{"formula": "ScCu2Sn3", "sg": "P6/mmm", "xc": "DFT (r2SCAN)", "crystallographic density D_x [g/cm3]": 6.760, "mean nearest-neighbor separation [angstrom]": 2.822, "a [angstrom]": 6.062, "cell parameter along the c axis [angstrom]": 4.077, "average of the 8 shortest interatomic distances from the Sn site [angstrom]": 2.859}
{"formula": "WSeS", "sg": "P-3m1", "case": "4 + 4 superlattice", "xc": "r2SCAN+D3(BJ)", "crystallographic density D_x [g/cm3]": 8.502, "mean nearest-neighbor separation [angstrom]": 2.467, "a [angstrom]": 3.229, "cell parameter along the c axis [angstrom]": 25.51, "average distance from Se to its 3 nearest neighbors [angstrom]": 2.516, "average distance from S to its 3 nearest neighbors [angstrom]": 2.418}
{"formula": "LiYAuTl", "sg": "F-43m", "xc": "DFT (r2SCAN)", "crystallographic density D_x [g/cm3]": 10.21, "mean nearest-neighbor separation [angstrom]": 2.973, "a [angstrom]": 6.866, "average of the 8 shortest interatomic distances from the Tl site [angstrom]": 2.973}
{"formula": "ZrWO4", "sg": "Pc, #7", "xc": "DFT (r2SCAN)", "crystallographic density D_x [g/cm3]": 8.491, "mean nearest-neighbor separation [angstrom]": 2.045, "a [angstrom]": 5.046, "b lattice parameter [angstrom]": 5.043, "cell parameter along the c axis [angstrom]": 5.332, "conventional unit-cell parameter β [deg]": 102.2}
{"formula": "Ge3HfO8", "sg": "C2/m, #12", "xc": "DFT (r2SCAN)", "crystallographic density D_x [g/cm3]": 7.190, "mean nearest-neighbor separation [angstrom]": 1.908, "a [angstrom]": 8.971, "b lattice parameter [angstrom]": 5.971, "cell parameter along the c axis [angstrom]": 4.523, "conventional unit-cell parameter β [deg]": 91.06}
{"formula": "InAl3P3As", "sg": "Pmm2", "xc": "DFT (r2SCAN)", "crystallographic density D_x [g/cm3]": 3.389, "mean nearest-neighbor separation [angstrom]": 2.410, "a [angstrom]": 3.976, "b lattice parameter [angstrom]": 3.976, "cell parameter along the c axis [angstrom]": 11.27, "average of the 4 shortest interatomic distances from the In site [angstrom]": 2.530}
{"formula": "ZrMoSi2", "sg": "Pmc2_1, #26", "xc": "DFT (r2SCAN)", "crystallographic density D_x [g/cm3]": 6.396, "mean nearest-neighbor separation [angstrom]": 2.495, "a [angstrom]": 3.717, "b lattice parameter [angstrom]": 5.076, "cell parameter along the c axis [angstrom]": 6.697, "average of the 7 shortest interatomic distances from the Mo site [angstrom]": 2.681}
{"formula": "HfAu5", "sg": "P-62m, #189", "xc": "DFT (r2SCAN)", "crystallographic density D_x [g/cm3]": 18.02, "mean nearest-neighbor separation [angstrom]": 2.857, "a [angstrom]": 5.015, "cell parameter along the c axis [angstrom]": 4.921, "average of the 12 shortest interatomic distances from the Hf site [angstrom]": 2.923}
{"formula": "W2VSi2C5", "sg": "P3m1, #156", "xc": "DFT (r2SCAN)", "crystallographic density D_x [g/cm3]": 7.690, "mean nearest-neighbor separation [angstrom]": 1.929, "a [angstrom]": 3.102, "cell parameter along the c axis [angstrom]": 13.86, "average of the 4 shortest interatomic distances from the V site [angstrom]": 1.941}
{"formula": "Cu2HgGeTe2SSe", "sg": "Cm", "xc": "DFT (r2SCAN)", "crystallographic density D_x [g/cm3]": 6.357, "mean nearest-neighbor separation [angstrom]": 2.430, "a [angstrom]": 8.379, "b lattice parameter [angstrom]": 8.432, "cell parameter along the c axis [angstrom]": 7.031, "conventional unit-cell parameter β [deg]": 126.3}
{"formula": "ScSnIO6", "sg": "P312, #149", "xc": "hybrid DFT (HSE06)", "crystallographic density D_x [g/cm3]": 4.984, "mean nearest-neighbor separation [angstrom]": 1.976, "a [angstrom]": 5.348, "cell parameter along the c axis [angstrom]": 5.200, "average of the 6 shortest interatomic distances from the Sn site [angstrom]": 2.529}
{"formula": "L12 Au3Li", "xc": "DFT (r2SCAN)", "crystallographic density D_x [g/cm3]": 15.23, "mean nearest-neighbor separation [angstrom]": 2.846, "a [angstrom]": 4.025, "average of the 12 shortest interatomic distances from the Li site [angstrom]": 2.846, "expt.": "a = 3.973 Å (diffraction)"}
{"formula": "AuInPd2", "sg": "Pmm2", "xc": "DFT-PBEsol", "crystallographic density D_x [g/cm3]": 13.24, "mean nearest-neighbor separation [angstrom]": 2.759, "a [angstrom]": 2.994, "b lattice parameter [angstrom]": 3.917, "cell parameter along the c axis [angstrom]": 5.611, "Pd-site bond distance averaged over the first neighbor shell [angstrom]": 2.893}
{"formula": "Ca4N2HBr", "sg": "R-3m, #166", "xc": "DFT (r2SCAN)", "crystallographic density D_x [g/cm3]": 3.080, "mean nearest-neighbor separation [angstrom]": 2.540, "a [angstrom]": 3.636, "cell parameter along the c axis [angstrom]": 38.03, "average of the 6 shortest interatomic distances from the Br site [angstrom]": 3.067}
{"formula": "TiHf3", "sg": "P4/mmm, #123", "xc": "DFT-PBEsol", "crystallographic density D_x [g/cm3]": 12.00, "mean nearest-neighbor separation [angstrom]": 2.986, "a [angstrom]": 5.112, "cell parameter along the c axis [angstrom]": 3.089, "average of the 8 shortest interatomic distances from the Hf site [angstrom]": 2.986}
{"formula": "Cr6PdPtN2", "sg": "Fm-3m, #225", "xc": "DFT (r2SCAN)", "crystallographic density D_x [g/cm3]": 9.657, "mean nearest-neighbor separation [angstrom]": 2.061, "a [angstrom]": 7.613, "average distance from Pt to its 12 nearest neighbors [angstrom]": 2.692, "average distance from Pd to its 12 nearest neighbors [angstrom]": 2.692}
{"formula": "Na2RuBr6", "sg": "Fm-3m, #225", "xc": "DFT (r2SCAN)", "crystallographic density D_x [g/cm3]": 3.973, "mean nearest-neighbor separation [angstrom]": 2.726, "a [angstrom]": 10.16, "average of the 12 shortest interatomic distances from the Na site [angstrom]": 3.591}
{"formula": "VMo2N3", "sg": "R32, #155", "xc": "DFT (r2SCAN)", "crystallographic density D_x [g/cm3]": 8.242, "mean nearest-neighbor separation [angstrom]": 2.124, "a [angstrom]": 4.892, "cell parameter along the c axis [angstrom]": 8.307, "average of the 6 shortest interatomic distances from the Mo site [angstrom]": 2.144}
{"formula": "rock-salt ScSe", "sg": "Fm-3m, #225", "case": "-2% biaxial strain in the (001) plane", "xc": "DFT (r2SCAN)", "crystallographic density D_x [g/cm3]": 5.242, "mean nearest-neighbor separation [angstrom]": 2.675, "shortest Sc nearest-neighbour distance [angstrom]": 2.675, "longest Sc–neighbour distance in the first coordination sphere [angstrom]": 2.742, "ε_⊥ (normal to the (001) plane) [%]": 0.447}
{"formula": "Pb2VO4", "sg": "I4/mmm", "xc": "DFT (r2SCAN)", "crystallographic density D_x [g/cm3]": 9.287, "mean nearest-neighbor separation [angstrom]": 2.122, "a [angstrom]": 3.799, "cell parameter along the c axis [angstrom]": 13.11, "average of the 9 shortest interatomic distances from the Pb site [angstrom]": 2.698}
{"formula": "CdZnHg2STe3", "sg": "Amm2", "xc": "DFT (r2SCAN)", "crystallographic density D_x [g/cm3]": 6.639, "mean nearest-neighbor separation [angstrom]": 2.614, "a [angstrom]": 4.442, "b lattice parameter [angstrom]": 8.896, "cell parameter along the c axis [angstrom]": 12.58, "average distance from Hg to its 4 nearest neighbors [angstrom]": 2.770}
{"formula": "In5GaP2Bi4", "sg": "C2", "xc": "DFT (r2SCAN)", "crystallographic density D_x [g/cm3]": 6.551, "mean nearest-neighbor separation [angstrom]": 2.636, "a [angstrom]": 14.34, "b lattice parameter [angstrom]": 6.387, "cell parameter along the c axis [angstrom]": 8.988, "conventional unit-cell parameter β [deg]": 108.2}
{"formula": "Hf2RuN", "sg": "Immm, #71", "xc": "DFT-PBEsol", "crystallographic density D_x [g/cm3]": 12.86, "mean nearest-neighbor separation [angstrom]": 2.093, "a [angstrom]": 3.150, "b lattice parameter [angstrom]": 4.057, "cell parameter along the c axis [angstrom]": 9.536, "average of the 2 shortest interatomic distances from the Ru site [angstrom]": 2.029}
{"formula": "RhPt3", "sg": "Pmmm, #47", "xc": "DFT (r2SCAN)", "crystallographic density D_x [g/cm3]": 19.17, "mean nearest-neighbor separation [angstrom]": 2.734, "a [angstrom]": 2.764, "b lattice parameter [angstrom]": 3.898, "cell parameter along the c axis [angstrom]": 5.533, "closest interatomic contact involving rhodium [angstrom]": 2.747}